Calculated properties

| crystal | space group | case | theory | result | measured |
|---|---|---|---|---|---|
| orthorhombic FeS2 | - | +2% biaxial strain in the (001) plane | DFT-PBE | unit-cell parameter a 4.525 Å; lattice parameter b 5.519 Å; c-axis lattice parameter 3.358 Å; crystallographic density Dx 4.751 g/cm3; average distance from each atom to its closest neighbor 2.254 Å; shortest bond length from S to its first coordination sphere 2.254 Å | FeS2 (Pnnm): a = 4.445, b = 5.425, c = 3.386 Å (diffraction, on the paper's own axes); unstrained FeS2 (marcasite, Pnnm): density = 4.85 g/cm³ |
| Ga3As2Sb | #22 | Imm2 order | DFT-PBEsol | unit-cell parameter a 5.816 Å; lattice parameter b 5.817 Å; c-axis lattice parameter 17.44 Å; crystallographic density Dx 5.413 g/cm3; average distance from each atom to its closest neighbor 2.499 Å | - |
| ScInO3 | #155 | +3% biaxial strain in the (0001) plane | DFT-PBEsol | unit-cell parameter a 5.558 Å; c-axis lattice parameter 14.00 Å; crystallographic density Dx 5.527 g/cm3; average distance from each atom to its closest neighbor 2.123 Å; shortest bond length from In to its first coordination sphere 2.150 Å; longest In bond length in the first coordination shell 2.287 Å | - |
| MnFe2 | #12 | -2.4% uniaxial strain along [001] | DFT-PBEsol | unit-cell parameter a 7.712 Å; lattice parameter b 3.499 Å; c-axis lattice parameter 2.403 Å; crystallographic density Dx 8.916 g/cm3; average distance from each atom to its closest neighbor 2.402 Å; shortest bond length from Mn to its first coordination sphere 2.403 Å | - |
| W2Mo2Ru3Rh | Pm | -3.6% uniaxial strain along [100] | DFT-r2SCAN | unit-cell parameter a 6.295 Å; lattice parameter b 2.808 Å; c-axis lattice parameter 6.592 Å; crystallographic density Dx 13.79 g/cm3; average distance from each atom to its closest neighbor 2.663 Å; shortest bond length from Mo to its first coordination sphere 2.652 Å | - |
| InGa2Al3N6 | Cm | - | DFT-PBEsol | unit-cell parameter a 5.549 Å; lattice parameter b 9.599 Å; c-axis lattice parameter 5.171 Å; crystallographic density Dx 5.055 g/cm3; average distance from each atom to its closest neighbor 1.920 Å; β (conventional cell) 90.05 degrees | - |
| tetragonal SrSnO3 | I4/mcm | - | DFT-PBE | unit-cell parameter a 5.742 Å; c-axis lattice parameter 8.348 Å; crystallographic density Dx 6.136 g/cm3; average distance from each atom to its closest neighbor 2.189 Å | SrSnO3 (perovskite, Pnma): density = 6.434 g/cm³ (from unit-cell volume) |
| InGaZnO4 | #160 | -3.6% uniaxial strain along [0001] | DFT-PBEsol | unit-cell parameter a 3.360 Å; c-axis lattice parameter 24.87 Å; crystallographic density Dx 6.431 g/cm3; average distance from each atom to its closest neighbor 1.967 Å; shortest bond length from Zn to its first coordination sphere 1.948 Å; longest Zn bond length in the first coordination shell 1.996 Å | InGaZnO4 (amorphous): density = 5.9 g/cm³ (film, X-ray reflectivity) |
| D022 NbPd3 | - | - | DFT-r2SCAN | unit-cell parameter a 3.904 Å; c-axis lattice parameter 8.031 Å; crystallographic density Dx 11.18 g/cm3; average distance from each atom to its closest neighbor 2.761 Å; shortest bond length from Nb to its first coordination sphere 2.761 Å; longest Nb bond length in the first coordination shell 2.800 Å | a = 3.895, c = 7.913 Å (D022) |
| MoSiC2 | #156 | at 4 GPa | DFT-PBEsol | unit-cell parameter a 3.077 Å; c-axis lattice parameter 10.94 Å; crystallographic density Dx 5.481 g/cm3; average distance from each atom to its closest neighbor 1.915 Å; shortest bond length from C to its first coordination sphere 1.870 Å; longest C bond length in the first coordination shell 2.088 Å | - |
| TiMoCoAl | #47 | - | DFT-PBE | unit-cell parameter a 3.205 Å; lattice parameter b 4.093 Å; c-axis lattice parameter 4.283 Å; crystallographic density Dx 6.788 g/cm3; average distance from each atom to its closest neighbor 2.599 Å | - |
| KLaTi2O6 | #121 | - | DFT-PBEsol | unit-cell parameter a 5.458 Å; c-axis lattice parameter 7.837 Å; crystallographic density Dx 5.259 g/cm3; average distance from each atom to its closest neighbor 2.076 Å | - |